First-principles data

1. InAs (space group R3m): HSE06+D3 cell volume per atom 27 Å^3/atom [measured: InAs (F-43m): volume = 27.79 Å³/atom (diffraction)]